Calculated properties

We ran DFT (PBEsol) on a nanosheet of SnHfSe2Te2 and found that its lattice constant a is 3.809 Å, its lattice constant b is 6.910 Å, its mean distance to the nearest neighbour is 2.726 Å, its height between the outermost atoms is 3.401 Å, its shortest distance from Te to its first shell of neighbours is 2.905 Å and its longest distance from Te to its first shell of neighbours is 2.949 Å.

When a nanosheet of PtZrSe2Te2 is calculated with DFT (r2SCAN), the lattice constant a is 3.866 Å, the lattice constant b is 6.469 Å, the mean distance to the nearest neighbour is 2.621 Å and the height between the outermost atoms is 3.418 Å.

We ran DFT (PBEsol) on Pb7SeTe6 (space group C2/m) and found that its lattice constant a is 19.71 Å, its lattice constant b is 4.522 Å, its lattice constant c is 11.07 Å, its density is 8.332 g/cm³, its mean distance to the nearest neighbour is 3.163 Å and its β of the conventional cell is 112.0 °.

When Zn2Cd4SSe5 (space group No. 156) (-1% biaxial strain in the (0001) plane) is calculated with DFT (r2SCAN), the lattice constant a is 4.143 Å, the lattice constant c is 20.91 Å, the density is 5.382 g/cm³, the mean distance to the nearest neighbour is 2.522 Å, the shortest distance from Zn to its first shell of neighbours is 2.446 Å and the longest distance from Zn to its first shell of neighbours is 2.508 Å.

When CoMn7Cd4O16 (space group No. 115) is calculated with PBE+U, the lattice constant a is 6.432 Å and the lattice constant c is 8.282 Å.

We ran DFT (PBE) on Cu9FeSrP4 (space group No. 12) and found that its lattice constant a is 23.20 Å, its lattice constant b is 3.798 Å, its lattice constant c is 9.603 Å and its β of the conventional cell is 96.00 °.

When Ga2AlSb3 (space group I-4m2) (-2% biaxial strain in the (001) plane) is calculated with DFT (PBEsol), the lattice constant a is 4.256 Å, the lattice constant c is 18.68 Å, the density is 5.219 g/cm³, the mean distance to the nearest neighbour is 2.634 Å, the shortest distance from Ga to its first shell of neighbours is 2.629 Å and the longest distance from Ga to its first shell of neighbours is 2.633 Å.

When Fe16Er6Si7 (space group No. 225) is calculated with DFT (PBE), the lattice constant a is 11.71 Å.

We ran PBE+U on Cu3Ni2LiF12 (space group No. 65) and found that its lattice constant a is 6.687 Å, its lattice constant b is 6.804 Å and its lattice constant c is 9.115 Å.

We ran DFT (PBE) on In2GaAl2Sb5 (space group Cm) and found that its lattice constant a is 23.44 Å, its lattice constant b is 4.516 Å, its lattice constant c is 6.384 Å, its density is 4.914 g/cm³, its mean distance to the nearest neighbour is 2.729 Å and its β of the conventional cell is 105.8 °.

When FeInMg4O7 (space group No. 194) is calculated with PBE+U, the lattice constant a is 3.359 Å and the lattice constant c is 32.75 Å.

We ran DFT (PBEsol) on ordered Zn0.75Hg0.25Te (space group No. 215) (P-43m order) and found that its lattice constant a is 6.179 Å, its density is 6.385 g/cm³ and its mean distance to the nearest neighbour is 2.659 Å.

We ran DFT (PBE) on niobium dioxide (space group No. 141) (at 6 GPa) and found that its lattice constant a is 4.009 Å, its lattice constant c is 8.695 Å, its density is 5.938 g/cm³, its mean distance to the nearest neighbour is 2.005 Å, its shortest distance from Nb to its first shell of neighbours is 2.005 Å and its longest distance from Nb to its first shell of neighbours is 2.146 Å. In the lab, NbO2 (tetragonal, I41/a) at ambient pressure shows a density of 5.9 g/cm³ (theoretical density).

We ran DFT (PBEsol) on InY2AlN4 (space group P3m1) (-1% biaxial strain in the (0001) plane) and found that its lattice constant a is 3.561 Å, its lattice constant c is 11.12 Å, its density is 5.106 g/cm³, its mean distance to the nearest neighbour is 2.079 Å, its shortest distance from In to its first shell of neighbours is 2.165 Å and its longest distance from In to its first shell of neighbours is 2.166 Å.

We ran DFT (PBEsol) on PtNiCu2 (space group R3m) and found that its lattice constant a is 2.622 Å, its lattice constant c is 24.77 Å, its density is 12.86 g/cm³, its mean distance to the nearest neighbour is 2.513 Å, its shortest distance from Cu to its first shell of neighbours is 2.465 Å and its longest distance from Cu to its first shell of neighbours is 2.655 Å.

When alpha-bismuth ferrite (+1% biaxial strain in the (0001) plane) is calculated with DFT (PBE), the lattice constant a is 5.677 Å, the lattice constant c is 13.92 Å, the density is 8.025 g/cm³, the mean distance to the nearest neighbour is 2.030 Å, the shortest distance from Bi to its first shell of neighbours is 2.303 Å and the longest distance from Bi to its first shell of neighbours is 2.517 Å. Experimentally, unstrained BiFeO3 (rhombohedral R3c) has a density of 8.33 g/cm³ (powder, X-ray density, XRD Rietveld). Experimentally, unstrained BiFeO3 (rhombohedrally distorted perovskite, R3c) has a = 5.578, c = 13.868 Å (hexagonal setting).

We ran PBE+D3(BJ) on PtZrS2Se2 (space group No. 12) (-0.5% biaxial strain in the (100) plane) and found that its lattice constant a is 12.30 Å, its lattice constant b is 3.663 Å, its lattice constant c is 5.915 Å, its density is 6.759 g/cm³, its mean distance to the nearest neighbour is 2.492 Å and its shortest distance from Se to its first shell of neighbours is 2.555 Å.

We ran DFT (PBEsol) on BiY2O2 (space group No. 139) (+1.5% biaxial strain in the (001) plane) and found that its lattice constant a is 3.894 Å, its lattice constant c is 13.22 Å, its density is 6.938 g/cm³, its mean distance to the nearest neighbour is 2.486 Å, its shortest distance from Y to its first shell of neighbours is 2.221 Å and its longest distance from Y to its first shell of neighbours is 2.221 Å. In the lab, unstrained BiY2O2 (I4/mmm) shows a = 3.873, c = 13.247 Å (powder).

We ran DFT (PBEsol) on SrSnS3 (space group Pnma) (+3% uniaxial strain along [100]) and found that its lattice constant a is 8.365 Å, its lattice constant b is 3.843 Å, its lattice constant c is 13.94 Å, its density is 4.483 g/cm³, its mean distance to the nearest neighbour is 2.632 Å and its shortest distance from Sn to its first shell of neighbours is 2.458 Å.

When ordered GaAs0.8Sb0.2 (space group No. 160) is calculated with DFT (PBE), the lattice constant a is 4.134 Å, the lattice constant c is 50.65 Å, the density is 5.118 g/cm³, the mean distance to the nearest neighbour is 2.504 Å, the shortest distance from As to its first shell of neighbours is 2.479 Å and the longest distance from As to its first shell of neighbours is 2.519 Å.

When Li2MnF6 (space group P-3m1) (-2% biaxial strain in the (0001) plane) is calculated with DFT (PBEsol), the lattice constant a is 8.326 Å, the lattice constant c is 4.437 Å, the density is 3.418 g/cm³, the mean distance to the nearest neighbour is 1.845 Å, the shortest distance from Li to its first shell of neighbours is 1.954 Å and the longest distance from Li to its first shell of neighbours is 2.052 Å. When unstrained Li2MnF6 (P-3m1) is measured, a = 8.42, c = 4.59 Å (diffraction).

We ran DFT (r2SCAN) on TiZrHfPb3O9 (space group No. 156) (+1% biaxial strain in the (0001) plane) and found that its lattice constant a is 5.825 Å, its lattice constant c is 7.109 Å, its density is 8.610 g/cm³, its mean distance to the nearest neighbour is 2.084 Å, its shortest distance from Ti to its first shell of neighbours is 1.915 Å and its strain normal to the (0001) plane is -0.732 %.

We ran DFT (PBE) on NbTaLi2O6 (space group No. 146) (+2.4% biaxial strain in the (0001) plane) and found that its lattice constant a is 5.376 Å, its lattice constant c is 14.38 Å, its density is 5.313 g/cm³, its mean distance to the nearest neighbour is 1.984 Å, its shortest distance from Li to its first shell of neighbours is 2.211 Å and its longest distance from Li to its first shell of neighbours is 2.362 Å.

We ran DFT (PBE) on HfVMn (space group Imma) (-1% uniaxial strain along [001]) and found that its lattice constant a is 5.050 Å, its lattice constant b is 5.157 Å, its lattice constant c is 6.984 Å, its density is 10.38 g/cm³, its mean distance to the nearest neighbour is 2.636 Å and its shortest distance from Hf to its first shell of neighbours is 2.885 Å.